First-principles data

* MoCo₄Al₅ (space group No. 123): r2SCAN mass per unit volume 6.451 g/cm³, mean nearest-neighbor separation 2.468 Å, unit cell dimension a 2.820 Å, c 15.11 Å, average Mo-site bond length (8 nearest neighbors) 2.764 Å
* calcium fluorotitanate (space group No. 225): r2SCAN mass per unit volume 2.382 g/cm³, mean nearest-neighbor separation 1.922 Å, unit cell dimension a 8.258 Å, average Ti-site bond length (6 nearest neighbors) 1.875 Å
* Ba2Cu2NiO2Se2 (space group I4/mmm): PBEsol mass per unit volume 6.832 g/cm³, mean nearest-neighbor separation 2.341 Å, unit cell dimension a 3.941 Å, c 20.36 Å, average Ni-site bond length (4 nearest neighbors) 1.970 Å [lab value: a = 4.113, c = 19.445 Å (powder XRD)]
* Mo₅Ru (space group No. 12): r2SCAN mass per unit volume 10.38 g/cm³, mean nearest-neighbor separation 2.643 Å, unit cell dimension a 9.346 Å, b 2.735 Å, c 8.300 Å, β (conventional cell) 118.8 °
* HgB4O7 (space group Cmcm): PBEsol mass per unit volume 5.888 g/cm³, mean nearest-neighbor separation 1.529 Å, unit cell dimension a 11.04 Å, b 6.824 Å, c 5.329 Å, average Hg-site bond length (5 nearest neighbors) 2.283 Å
* sulfurous anhydride (space group No. 135): r2SCAN+D3(BJ) mass per unit volume 2.597 g/cm³, mean nearest-neighbor separation 1.516 Å, unit cell dimension a 8.275 Å, c 4.785 Å, average S-site bond length (3 nearest neighbors) 1.591 Å [lab value: SO2 (phase not stated): density = 1.928 g/cm³ (82 K)]
* α′-Ag₃In, [110] axis strained uniaxially by +1.2%: r2SCAN mass per unit volume 9.885 g/cm³, mean nearest-neighbor separation 2.955 Å, shortest Ag–neighbor distance in the first coordination shell 2.955 Å, maximum first-shell Ag–neighbour separation r_max 2.997 Å, mean transverse strain ε_trans -0.444 %
* C₂H₆Cu (space group No. 14): r2SCAN+D3(BJ) mass per unit volume 2.322 g/cm³, mean nearest-neighbor separation 1.189 Å, unit cell dimension a 3.751 Å, b 5.972 Å, c 6.391 Å, β (conventional cell) 110.8 °
* titanium(IV) oxide (space group No. 194): HSE06 mass per unit volume 1.843 g/cm³, mean nearest-neighbor separation 1.801 Å, unit cell dimension a 5.884 Å, c 9.597 Å, average Ti-site bond length (4 nearest neighbors) 1.801 Å [lab value: TiO2 (rutile, P42/mnm): density = 4.17 g/cm³ (given as specific gravity)]
* ordered ZrSe₂.₅S₀.₅ (space group No. 6): r2SCAN+D3(BJ) mass per unit volume 5.397 g/cm³, mean nearest-neighbor separation 2.492 Å, unit cell dimension a 5.388 Å, b 3.742 Å, c 9.374 Å, β (conventional cell) 97.28 °
* Ag₂PbTe₃ (space group No. 36): PBEsol mass per unit volume 6.669 g/cm³, mean nearest-neighbor separation 2.753 Å, unit cell dimension a 13.66 Å, b 7.777 Å, c 7.554 Å, average Pb-site bond length (4 nearest neighbors) 2.937 Å
* ScPbSe3 (space group Cmc21): r2SCAN+rVV10 mass per unit volume 6.045 g/cm³, mean nearest-neighbor separation 2.716 Å, unit cell dimension a 3.979 Å, b 19.37 Å, c 6.970 Å, average Pb-site bond length (3 nearest neighbors) 2.767 Å
* HgGeZn₂Te₄ (space group No. 12): r2SCAN mass per unit volume 7.459 g/cm³, mean nearest-neighbor separation 2.851 Å, unit cell dimension a 13.84 Å, b 4.144 Å, c 7.215 Å, β (conventional cell) 100.2 °
* Cu₂CdSiS₄ (space group No. 39): r2SCAN mass per unit volume 4.221 g/cm³, mean nearest-neighbor separation 2.222 Å, unit cell dimension a 7.561 Å, b 7.613 Å, c 10.82 Å [lab value: Cu2CdSiS4 (orthorhombic, Pmn21): density = 4.27 g/cm³ (X-ray density)]
* cupric molybdate (space group No. 15): r2SCAN+rVV10 mass per unit volume 5.343 g/cm³, mean nearest-neighbor separation 1.823 Å, unit cell dimension a 6.476 Å, b 12.37 Å, c 4.727 Å, β (conventional cell) 132.8 °
* La₂PdAl (space group No. 123): PBEsol mass per unit volume 6.955 g/cm³, mean nearest-neighbor separation 3.195 Å, unit cell dimension a 4.878 Å, c 4.126 Å, average La-site bond length (12 nearest neighbors) 3.279 Å
* CsKGe2Sb2 (space group P3m1): r2SCAN mass per unit volume 4.519 g/cm³, mean nearest-neighbor separation 3.027 Å, unit cell dimension a 4.200 Å, c 13.49 Å, average Sb-site bond length (3 nearest neighbors) 2.750 Å
* ordered Na₀.₇₅Li₀.₂₅S (space group No. 38): HSE06 mass per unit volume 1.642 g/cm³, mean nearest-neighbor separation 2.375 Å, unit cell dimension a 4.939 Å, b 9.502 Å, c 8.799 Å, average distance from the S site to its first coordination shell 2.115 Å
* rock salt indium monophosphide: r2SCAN mass per unit volume 5.837 g/cm³, mean nearest-neighbor separation 2.747 Å, unit cell dimension a 5.495 Å, average In-site bond length (6 nearest neighbors) 2.747 Å [lab value: InP (F-43m): density = 4.78 g/cm³ (single crystal, 298 K)]
* Pb2GeMgTe4 (space group Cmmm): r2SCAN mass per unit volume 6.796 g/cm³, mean nearest-neighbor separation 3.125 Å, unit cell dimension a 8.903 Å, b 12.56 Å, c 4.464 Å, average Mg-site bond length (6 nearest neighbors) 3.129 Å
* Fe₂ZrGe₂ (space group No. 139): PBEsol mass per unit volume 7.958 g/cm³, mean nearest-neighbor separation 2.433 Å
* Nb2Os (space group P-3m1): r2SCAN mass per unit volume 12.68 g/cm³, mean nearest-neighbor separation 2.749 Å, unit cell dimension a 4.469 Å, c 2.848 Å, average Nb-site bond length (14 nearest neighbors) 2.958 Å
* Sn₂VMo₂Te₁₀ (space group No. 164): rVV10 mass per unit volume 6.717 g/cm³, mean nearest-neighbor separation 2.877 Å, unit cell dimension a 3.888 Å, c 33.17 Å, average Te-site bond length (3 nearest neighbors) 2.878 Å
* Ta₄Ni (space group No. 69): r2SCAN mass per unit volume 15.67 g/cm³, mean nearest-neighbor separation 2.669 Å, unit cell dimension a 3.483 Å, b 4.409 Å, c 21.59 Å, average distance from the Ta site to its first coordination shell 2.949 Å
* LiZn₂ScO₄ (space group No. 121): PBEsol mass per unit volume 4.297 g/cm³, mean nearest-neighbor separation 1.976 Å, unit cell dimension a 4.554 Å, c 9.190 Å, average Sc-site bond length (4 nearest neighbors) 1.982 Å
* SnCd2S2Se (space group I4mm): PBEsol mass per unit volume 6.153 g/cm³, mean nearest-neighbor separation 2.723 Å, unit cell dimension a 3.962 Å, c 16.73 Å, average Sn-site bond length (6 nearest neighbors) 2.815 Å
* ordered Mg₀.₅Cd₀.₅Te (space group No. 1), Cm site ordering, fraction of unlike pairs = 58%: HSE06 mass per unit volume 4.713 g/cm³, mean nearest-neighbor separation 2.807 Å
* C₂H₆Cd (space group No. 14): r2SCAN+D3(BJ) mass per unit volume 2.627 g/cm³, mean nearest-neighbor separation 1.207 Å, unit cell dimension a 6.983 Å, b 7.438 Å, c 7.836 Å, β (conventional cell) 117.7 °
* BaAl₄S₇ (space group No. 15): r2SCAN mass per unit volume 2.575 g/cm³, mean nearest-neighbor separation 2.301 Å, unit cell dimension a 16.61 Å, b 11.02 Å, c 6.878 Å, β (conventional cell) 105.8 °
* Rb₂Sb₂OSe₃ (space group No. 1): r2SCAN mass per unit volume 4.042 g/cm³, mean nearest-neighbor separation 2.496 Å, unit cell dimension a 6.421 Å, b 6.817 Å, c 6.927 Å, average distance from the O site to its first coordination shell 1.987 Å
* HfSi₃Se₈ (space group No. 12): r2SCAN mass per unit volume 5.650 g/cm³, mean nearest-neighbor separation 2.448 Å, unit cell dimension a 12.45 Å, b 7.305 Å, c 5.782 Å, β (conventional cell) 90.85 °
* Nb2FeIr2CoAl2 (space group P-4m2): PBEsol mass per unit volume 10.94 g/cm³, mean nearest-neighbor separation 2.624 Å, unit cell dimension a 4.301 Å, c 6.063 Å, average Nb-site bond length (8 nearest neighbors) 2.631 Å